| Compound | Symmetry | System | Theory | Volume [Å³/atom] | lab value |
|---|---|---|---|---|---|
| ScTiNO₂ | I2₁2₁2₁ | - | AM05 | 10.7 | - |
| La₃Te₂S | P-3m1 | - | SCAN+rVV10 | 30.7 | - |
| K₂TiH₆ | P-62m | - | HSE06 | 11.4 | - |
| Ge₂SiC | P-4m2 | +0.75% strain applied along the [110] axis | PBEsol | 16.3 | - |
| Cu2SnSb | R-3m | - | PBEsol | 19.0 | - |
| Ra₂AsI | R-3m | -2% strain applied along the [11-20] axis | r2SCAN+D3(BJ) | 44.9 | - |
| Mg₂ScPd₃ | P4/mmm | - | r2SCAN | 16.5 | - |
| Ti₃NbMoAl | I4/mmm | - | PET-MAD-S 1.6 (machine-learned potential) | 16.6 | - |
| 2H-molybdenum ditelluride | - | - | r2SCAN+rVV10 | 25.7 | volume 24.96 Å³/atom (diffraction) |
| PtAu₂Cu₉ | P-3m1 | - | EAM (force field) | 12.6 | - |
| ordered P₂Se₀.₇₅S₀.₂₅ | Cm | - | r2SCAN+rVV10 | 20.9 | - |
| In₆N₃PAs₂ | P31m | at p = 8 GPa | r2SCAN+D3(BJ)-ATM | 19.3 | - |
| ordered Ga₀.₅Al₀.₅As₀.₅P₀.₂₅Sb₀.₂₅ | P2 | - | GFN1-xTB (tight binding) | 23.5 | - |
| Sc₄As₃S | Cmmm | - | r2SCAN | 19.8 | - |
| Al3AsSb2 | I-4m2 | +1.5% uniaxial strain along [001] | PBEsol | 27.2 | - |
| Y6TeS12 | R-3 | - | HSE06 | 23.7 | - |